Simulation summary

r2SCAN meta-GGA run on Hf2MoIn (P4/mmm) finished: shear modulus = 61 GPa, Young's modulus = 158 GPa
derived from the RPA on the spins' coupling (on r2SCAN+U's orbitals) run on Cr3SeI4Cl3 (P3m1) (remark: too small to rank the orders) finished: lead of the best antiparallel order over parallel spins by the RPA = 0.4 meV per magnetic atom
r2SCAN meta-GGA run on cubic platinum dibismuthide finished: volume = 25.8 Å³ per atom; vs expt.: volume = 25.09 Å³/atom (diffraction)
r2SCAN meta-GGA run on ZnIn2SnP4 (I-42m), (101) surface plane finished: surface energy = 0.84 J/m²
r2SCAN meta-GGA run on CeNi4Ga (Cmmm) finished: shear modulus = 61 GPa, Young's modulus = 163 GPa
AFQMC on the volume (with the RPA's size correction and r2SCAN+rVV10's curve) run on Ga2Se2S (Imm2) finished: bulk modulus by AFQMC = 39.6 GPa, volume by AFQMC = 23.47 Å³ per atom
r2SCAN meta-GGA run on Zr2ZnAs (P2_1/m), (100) surface plane finished: surface energy = 1.27 J/m²
r2SCAN+U run on cubic perovskite potassium vanadium trifluoride finished: volume = 14.2 Å³ per atom; vs expt.: volume = 14.10 Å³/atom (diffraction)
r2SCAN meta-GGA run on SrFe2Ge2 (C2/m) finished: bulk modulus = 68 GPa
r2SCAN meta-GGA run on B2 cobalt monosilicide finished: magnetic moment = 0.46 μB per atom
r2SCAN meta-GGA run on Li2AgF5 (C2/m) finished: density = 3.33 g/cm³, energy above competing phases = 119 meV/atom, cohesive energy = 3.38 eV/atom
r2SCAN meta-GGA run on Sr5Ga2 (C2/c) finished: shear modulus = 10 GPa, Young's modulus = 25 GPa
r2SCAN+DMFT at 600 K, paramagnetic run on NiAsO3 (P1) finished: largest instantaneous local moment along one axis by DMFT = 1.92 μB, paramagnet's largest lasting local moment along one axis by DMFT = 1.89 μB, gap of the paramagnet by DMFT = 4.4 eV
the RPA on the volume (on r2SCAN's orbitals) run on LaMgAg (P-62m) finished: volume by the RPA = 25.64 Å³ per atom
r2SCAN+rVV10 run on ZrP2Se6 (R3) finished: density = 4.26 g/cm³, energy above competing phases = -2 meV/atom, cohesive energy = 3.85 eV/atom
r2SCAN meta-GGA run on YVFe11 (Imm2), (100) surface plane finished: surface energy = 2.21 J/m²
HSE06, with r2SCAN's spin-orbit correction run on chalcopyrite zinc silicon arsenide finished: theoretical band gap in the cell = 1.71 eV; vs expt.: band gap = 1.74 eV
r2SCAN meta-GGA run on gadolinium aluminate perovskite (Pnma), (121) surface plane finished: surface energy = 1.58 J/m²
r2SCAN meta-GGA run on Zn2GeS4 (I-4), (103) surface plane (remark: may be polar) finished: surface energy = 0.64 J/m²
r2SCAN+U run on distorted infinite-layer CaFeO2 finished: largest atomic moment = 3.35 μB, magnetisation = 0.00 T, lead of parallel spins over the best other order = -92 meV per magnetic atom
HSE06+D3 run on CuZn2GaTe4 (I-42m) finished: volume = 26.9 Å³ per atom
HSE06 hybrid DFT run on HgCdSeS (Cc) finished: theoretical band gap = 0.89 eV
r2SCAN meta-GGA run on Li2PtGa (F-43m) finished: density of Pt d states at the Fermi level = 0.30 per eV per Pt atom
r2SCAN meta-GGA run on SrV4O9 (P4/n) finished: magnetic moment = 0.00 μB per atom
r2SCAN meta-GGA run on YHgIn (P6_3mc) finished: density = 9.01 g/cm³, energy above competing phases = -66 meV/atom, states at Fermi level = 0.14 per eV per atom
r2SCAN meta-GGA run on CuIn3Sb2Te2 (P-4m2) finished: bulk modulus = 46 GPa
r2SCAN meta-GGA run on ZrTi2Ni9 (R-3m) finished: magnetic moment = 0.00 μB per atom
r2SCAN meta-GGA run on NaGaH3 (P2_1/c) finished: volume = 14.2 Å³ per atom
r2SCAN meta-GGA run on LiMnGe (F-43m) finished: theoretical band gap = 0.00 eV
r2SCAN meta-GGA run on ThCr2Si2-type LaCo2Si2 (I4/mmm) finished: largest atomic moment = 0.77 μB, magnetisation = 0.00 T, size of the spin polarisation at Fermi level = 0.00 %, lead of parallel spins over the best other order = -11 meV per magnetic atom
r2SCAN+rVV10 run on CdZnTe2 (P-4m2) finished: shear modulus = 18.1 GPa, Young's modulus = 48 GPa
derived from diffusion Monte Carlo on cohesion (with LDA's fixed nodes) and from the RPA on formation and cohesion (on r2SCAN's orbitals) run on Mg3Se2S (Cc) finished: shortfall of the RPA's cohesive energy = 0.18 eV per atom